WNi2Al in #225; PET-OMat-S (machine-learned potential) (remark: without LO-TO splitting); highest-frequency Γ mode without LO–TO splitting 296 cm-1
cubic SrTiO3 in Pm-3m, -1.5% uniaxial strain along [001], other dimensions held; PBEsol (remark: without LO-TO splitting); highest-frequency Γ mode without LO–TO splitting 570 cm-1; vs observed: unstrained SrTiO3 (cubic perovskite, Pm-3m): highest zone-centre phonon 546 cm⁻¹ (earlier experimental reports)